Computed values

orthorhombic TiMoGe₄ (titanium molybdenum germanide) in #65 / DFT (LDA) / calculated E_gap 0.00 eV
WMoNiAl in F-43m / DFT (LDA) / atomic volume 13.7 A^3/atom
SnPb2SSe2 in P-3m1 / MS1 / formation energy per atom -0.44 eV per atom
AgGaSSe in I212121 / GW (G0W0@r2SCAN) / calculated E_gap 1.89 eV; vs lab value: AgGaSSe (alloy, I-42d): band gap 2.33 eV (nanostructure, UV-vis absorption edge extrapolation)
rhombohedral ZnHg₄S₄Se in #160 / MACE-MPA-0 (machine-learned potential) / elastic constant C44 14.22 GPa / νH 0.352 / polycrystalline longitudinal sound velocity 3.254 km s⁻¹ / shear sound speed (polycrystalline) 1.554 km s⁻¹ / Debye temperature ΘD from the average sound velocity 174.6 K
orthorhombic intermetallic PtZn₂Cu in #65 / HISS / atomic volume 13.7 A^3/atom
orthorhombic Si₂CN₄ in #41, uniaxially strained by +2.4% along [100], zero transverse strain / DFT-PBEsol (remark: without LO-TO splitting) / highest phonon wavenumber at q = 0 (without LO–TO splitting) 2284 cm⁻¹
tetragonal Pt₈B₃C in #123 / DFT-HSE06 / DOS near EF (about ±0.4 eV) 0.249 states/eV per atom